Re$_2$C (P6$_3$/mmc), neutral O$_\text{i}$ center, in the carbon-rich limit, using a cell of 24 atoms; DFT (PBEsol); E$_{form}$: 3.1 eV
wurtzite CdS(10$\bar{1}$0) (P6$_3$mc), 18.1 Å thick film; r2SCAN meta-GGA; theoretical energy band gap: 1.7 eV [experiment: bulk CdS (greenockite, P63mc): band gap 2.4 eV]
GaP(110), 11.7 Å thick film; DFT (PBEsol); specific surface energy: 0.9 J/m^2 [experiment: surface energy 1.9 J/m² (zinc-blende, (110) face)]
4H-Cu (P6$_3$/mmc), neutral O$_\text{i}$ center, 36 atoms per supercell; DFT-LDA; average DOS within approximately ±0.4 eV of the Fermi level: 0.274 states/eV per atom
CdIn$_2$, (001) film, ~8 Å thick ({111} of the parent cubic lattice); LDA (VWN)+SOC (remark: doubtful: the k-mesh, or the interpolation on it, may be too coarse); average DOS within approximately ±0.2 eV of the Fermi level: 0.648 states/eV per atom
MnFe (P4/mmm); SevenNet-0 (machine-learned potential); volume: 11 Å3/atom
ordered Hf$_{0.25}$Zr$_{0.75}$N (Imm2), neutral V$_\text{Zr}$ center (site 1 of 2), pure-element reservoirs, 32-atom supercell; DFT (PBEsol); E$_{form}$: 4.6 eV
Nb2WMo2 (I4/mmm), (101) surface, 9.4 Å film; DFT (PBE); mean nearest-neighbour distance: 2.655 Å; vertical distance between the film's topmost and bottommost nuclei: 8.416 Å; minimum interatomic distance: 2.555 Å
cubic ScN; MS2; polycrystalline longitudinal sound velocity: 10.29 km/s; polycrystalline shear wave velocity: 6.411 km/s; Θ$_D$ (elastic): 933.2 K [experiment: Debye temperature 721 K]
TiPdSi2 (Pmn21); DFT (PBEsol); E$_{form}$: -0.6 eV/atom
rutile GeO2 (P42/mnm), (100) surface, 4.4 Å film; PBE+D3; VBM depth below vacuum: 8.6 eV
MoSSe (P3m1), neutral Mo interstitial, 36-atom cell, from the pure elements; SevenNet-l3i5+D3(BJ) (machine-learned potential); E$_{form}$: 2.0 eV
rutile CrO2 (P42/mnm); DFT-LDA; magnetization M: 0.7 μB/atom [experiment: saturation moment per atom 0.67 μB (approximate)]
graphite (C) (P6$_3$/mmc), sheet, 2 ML; DFT-LDA (remark: doubtful); vacuum work function: 4.5 eV [experiment: C (graphene, P63/mmc): work function 4.5 eV (monolayer, UPS)]
Mn$_2$IrGe (F$\bar{4}$3m), As$_\text{Ge}$ center, sublattice concentration 1/8; PET-OMat-S (machine-learned potential); substitutional energy: 0.7 eV
Sr$_4$HfTiZr$_2$O$_{12}$ (P4/m); MACE-MPA-0 (machine-learned potential) (remark: doubtful: the cell and its end members may not have kept one structure); alloy formation enthalpy from the P4/mcc parent compounds Sr$_2$HfZrO$_6$ and Sr$_2$TiZrO$_6$: 1.522 meV/atom